DFT results

Ti3Zn2Cd in Cmmm
functional: r²SCAN
density: 6.502 g/cm^3
average nearest-neighbor distance: 2.809 angstrom
unit cell dimension a: 4.034 angstrom
b-axis length: 12.06 angstrom
cell length c: 4.061 angstrom
mean Cd-site bond distance (CN = 12): 2.878 angstrom

Ag₂LaSi₂ in #139
functional: r²SCAN
density: 6.898 g/cm^3
average nearest-neighbor distance: 2.638 angstrom
unit cell dimension a: 4.312 angstrom
cell length c: 10.64 angstrom
mean Si-site bond distance (CN = 5): 2.564 angstrom
expt.: a = 4.295, c = 10.64 Å (diffraction)

LaHTe2 in P21/m
functional: r²SCAN
density: 5.325 g/cm^3
average nearest-neighbor distance: 2.439 angstrom
unit cell dimension a: 6.338 angstrom
b-axis length: 4.866 angstrom
cell length c: 8.473 angstrom
conventional unit cell angle β: 109.4 °

ordered MgTe₀.₅Se₀.₅ in #129, (4,4) superlattice
functional: r²SCAN
density: 4.513 g/cm^3
average nearest-neighbor distance: 2.743 angstrom
unit cell dimension a: 4.059 angstrom
cell length c: 22.80 angstrom
avg. distance from Se to its 6 NNs: 2.804 angstrom
avg. distance from Te to its 6 NNs: 2.925 angstrom

AlCa in #194
functional: r²SCAN
density: 1.751 g/cm^3
average nearest-neighbor distance: 2.918 angstrom
unit cell dimension a: 4.409 angstrom
cell length c: 15.11 angstrom
mean Ca-site bond distance (CN = 6): 3.291 angstrom

Pd₃Zr₂Si in #166
functional: r²SCAN
density: 8.847 g/cm^3
average nearest-neighbor distance: 2.691 angstrom
unit cell dimension a: 5.308 angstrom
cell length c: 12.23 angstrom
mean Pd-site bond distance (CN = 12): 2.826 angstrom

Ba2Ti3O8 in C2/m
functional: HSE06
density: 4.870 g/cm^3
average nearest-neighbor distance: 2.021 angstrom
unit cell dimension a: 12.43 angstrom
b-axis length: 6.174 angstrom
cell length c: 5.162 angstrom
conventional unit cell angle β: 109.8 °
expt.: Ba2Ti3O8 (phase not stated): density = 5.91 g/cm³

PtIrScZn in #216
functional: r²SCAN
density: 13.51 g/cm^3
average nearest-neighbor distance: 2.708 angstrom
unit cell dimension a: 6.254 angstrom
mean Zn-site bond distance (CN = 8): 2.708 angstrom

Ni₃MnCo₄B₄ in #38
functional: r²SCAN
density: 8.049 g/cm^3
average nearest-neighbor distance: 2.077 angstrom
unit cell dimension a: 4.216 angstrom
b-axis length: 7.093 angstrom
cell length c: 7.036 angstrom
avg. distance from Ni to its 15 NNs: 2.464 angstrom

SnGe₂Si₆C in #8
functional: r²SCAN
density: 3.734 g/cm^3
average nearest-neighbor distance: 2.232 angstrom
unit cell dimension a: 12.65 angstrom
b-axis length: 3.822 angstrom
cell length c: 9.364 angstrom
conventional unit cell angle β: 119.2 °

CdSrNa₂Cl₆ in #225
functional: r²SCAN
density: 2.435 g/cm^3
average nearest-neighbor distance: 2.856 angstrom
unit cell dimension a: 10.78 angstrom
mean Na-site bond distance (CN = 12): 3.811 angstrom

ZrCuGa5 in P4/mmm
functional: PBEsol
density: 7.244 g/cm^3
average nearest-neighbor distance: 2.591 angstrom
unit cell dimension a: 4.195 angstrom
cell length c: 6.557 angstrom
mean Cu-site bond distance (CN = 8): 2.481 angstrom

Cu2Ga2Se2TeS in C2
functional: HSE06
density: 5.372 g/cm^3
average nearest-neighbor distance: 2.377 angstrom
unit cell dimension a: 12.45 angstrom
b-axis length: 5.681 angstrom
cell length c: 5.690 angstrom
conventional unit cell angle β: 116.2 °

NbTiWSi6 in P2
functional: r²SCAN
density: 6.535 g/cm^3
average nearest-neighbor distance: 2.531 angstrom
unit cell dimension a: 4.708 angstrom
b-axis length: 6.501 angstrom
cell length c: 4.717 angstrom
conventional unit cell angle β: 119.8 °

GaHg₂CuTeS₃ in #1
functional: r²SCAN
density: 6.535 g/cm^3
average nearest-neighbor distance: 2.401 angstrom
unit cell dimension a: 5.824 angstrom
b-axis length: 5.852 angstrom
cell length c: 6.936 angstrom
avg. distance from Te to its 4 NNs: 2.687 angstrom

ordered TiSi₀.₇₅Ge₀.₂₅ in #8
functional: r²SCAN
density: 4.807 g/cm^3
average nearest-neighbor distance: 2.478 angstrom
unit cell dimension a: 7.078 angstrom
b-axis length: 7.227 angstrom
cell length c: 5.026 angstrom
conventional unit cell angle β: 110.6 °

Co₄La₂SiGe₃ in #38
functional: r²SCAN
density: 7.527 g/cm^3
average nearest-neighbor distance: 2.463 angstrom
unit cell dimension a: 5.663 angstrom
b-axis length: 5.660 angstrom
cell length c: 10.46 angstrom
avg. distance from Ge to its 4 NNs: 2.340 angstrom

ZrTiZn2Cu2In2 in P-4m2
functional: r²SCAN
density: 7.940 g/cm^3
average nearest-neighbor distance: 2.746 angstrom
unit cell dimension a: 4.518 angstrom
cell length c: 6.421 angstrom
mean Zn-site bond distance (CN = 14): 2.955 angstrom

NaHS in Cmcm
functional: HSE06
density: 1.809 g/cm^3
average nearest-neighbor distance: 1.851 angstrom
unit cell dimension a: 4.217 angstrom
b-axis length: 6.502 angstrom
cell length c: 7.506 angstrom
mean Na-site bond distance (CN = 12): 3.002 angstrom
expt.: NaHS (rhombohedral, R-3m): density = 1.79 g/cm³

ordered Ga₀.₈₇₅Al₀.₁₂₅Te in #156
functional: r2SCAN+D3(BJ)
density: 5.222 g/cm^3
average nearest-neighbor distance: 2.551 angstrom
unit cell dimension a: 4.070 angstrom
cell length c: 34.04 angstrom
mean Te-site bond distance (CN = 3): 2.665 angstrom

BiInSe in #11
functional: r2SCAN+D3(BJ)
density: 6.725 g/cm^3
average nearest-neighbor distance: 2.735 angstrom
unit cell dimension a: 6.447 angstrom
b-axis length: 4.152 angstrom
cell length c: 7.910 angstrom
conventional unit cell angle β: 110.0 °

AlTiC₂ in #187
functional: r²SCAN
density: 3.496 g/cm^3
average nearest-neighbor distance: 2.051 angstrom
unit cell dimension a: 3.553 angstrom
cell length c: 4.296 angstrom
mean Ti-site bond distance (CN = 4): 2.075 angstrom

AlPtRuMg in #216
functional: r²SCAN
density: 10.22 g/cm^3
average nearest-neighbor distance: 2.637 angstrom
unit cell dimension a: 6.089 angstrom
mean Ru-site bond distance (CN = 8): 2.637 angstrom

V2TaNbC4 in P2/m
functional: r²SCAN
density: 8.714 g/cm^3
average nearest-neighbor distance: 2.141 angstrom
unit cell dimension a: 5.259 angstrom
b-axis length: 3.069 angstrom
cell length c: 5.314 angstrom
conventional unit cell angle β: 109.7 °

BiY₂O₂ in #139, +3% axial strain in the [100] direction
functional: r²SCAN
remark: doubtful: the k-mesh, or the interpolation on it, may be too coarse
density: 6.829 g/cm^3
d_min(Y–first shell): 2.209 angstrom
average lateral strain: -1.038 %

Ti₈Si₅C in #82
functional: r²SCAN
density: 4.308 g/cm^3
average nearest-neighbor distance: 2.361 angstrom
unit cell dimension a: 7.349 angstrom
cell length c: 7.642 angstrom
first-shell ⟨d⟩ at the Ti site: 2.669 angstrom

Cd4SnTe5 in R-3m
functional: r²SCAN
density: 6.949 g/cm^3
average nearest-neighbor distance: 3.040 angstrom
unit cell dimension a: 4.335 angstrom
cell length c: 53.14 angstrom
mean Cd-site bond distance (CN = 6): 3.053 angstrom

TaAlPt4 in F-43m
functional: r²SCAN
density: 16.66 g/cm^3
average nearest-neighbor distance: 2.738 angstrom
unit cell dimension a: 7.331 angstrom
mean Pt-site bond distance (CN = 6): 2.592 angstrom

BeO in #176
functional: r²SCAN
density: 2.558 g/cm^3
average nearest-neighbor distance: 1.577 angstrom
unit cell dimension a: 6.398 angstrom
cell length c: 2.748 angstrom
smallest separation between any beryllium atom and another atom: 1.577 angstrom
expt.: BeO (wurtzite, P63mc): density = 3.01 g/cm³ (X-ray density)

ordered AuGa₀.₂₅Al₀.₇₅ in #123
functional: r²SCAN
density: 11.83 g/cm^3
average nearest-neighbor distance: 2.763 angstrom
unit cell dimension a: 4.356 angstrom
cell length c: 6.944 angstrom
mean Au-site bond distance (CN = 8): 2.786 angstrom

LiNiBa₂ in #160
functional: r²SCAN
density: 3.782 g/cm^3
average nearest-neighbor distance: 2.989 angstrom
unit cell dimension a: 4.536 angstrom
cell length c: 25.15 angstrom
mean Li-site bond distance (CN = 3): 2.619 angstrom

Zn₃MgSeSTe₂ in #6
functional: r²SCAN
density: 4.743 g/cm^3
average nearest-neighbor distance: 2.482 angstrom
unit cell dimension a: 7.207 angstrom
b-axis length: 4.159 angstrom
cell length c: 7.237 angstrom
conventional unit cell angle β: 108.8 °